DFT results

Q: What does DFT-HSE06 give for CaZnOS (#186)?
A: The computed E_g is 3.96 eV.
Experiment gives CaZnOS (P63mc) an optical gap of 4.5 eV (the peak of the host exciton's band, not its onset, at 10 K, by luminescence excitation spectroscopy, on a powder).

Q: What does DFT-HSE06 give for AgZn2AlSe4 (I-42m)?
A: The computed E_g is 2.16 eV.

Q: What does DFT-HSE06 give for SeF4 (#19)?
A: The computed E_g is 6.10 eV.

Task: estimate the DFT-r2SCAN result for Hf4N5 (#87).
Answer: computed E_g 0.00 eV

Task: estimate the DFT-r2SCAN result for V2Fe3Si (I41/amd).
Answer: computed E_g 0.00 eV

Q: What does DFT-HSE06 give for Zn2Mn2Nb2O9 (#165)?
A: The computed E_g is 3.02 eV.

Task: estimate the DFT-HSE06 result for Ac3BiO7 (#63).
Answer: computed E_g 2.58 eV

Q: What does DFT-HSE06 give for Er2SiO5 (#14) (remark: 4f levels left out)?
A: The computed E_g is 6.52 eV.

Task: estimate the r2SCAN+rVV10 result for Cu2MoSe4 (#121).
Answer: computed E_g 1.00 eV

Q: What does DFT-HSE06 give for orthorhombic SrGe2?
A: The computed E_g is 0.80 eV.

Q: What does DD-r2SCANH with spin-orbit coupling give for Sn3SiO8 (Immm)?
A: The computed E_g is 4.63 eV.

Task: estimate the DFT-HSE06 result for Sb3AsS6 (Pmc21).
Answer: computed E_g 1.44 eV

Q: What does DFT-HSE06 give for BiTaO4 (#60)?
A: The computed E_g is 4.06 eV.
In the lab, BiTaO4 (phase not stated) shows a band gap of 2.7 eV.

Task: estimate the an optimally tuned hybrid with spin-orbit coupling result for AgGaTeSe (#24).
Answer: computed E_g 1.42 eV

Q: What does DD-RSH-CAM with spin-orbit coupling give for Ba2LuBiO6 (#148)?
A: The computed E_g is 4.56 eV.

Q: What does r2SCAN+rVV10 give for RaIn2P2 (#194)?
A: The computed E_g is 0.31 eV.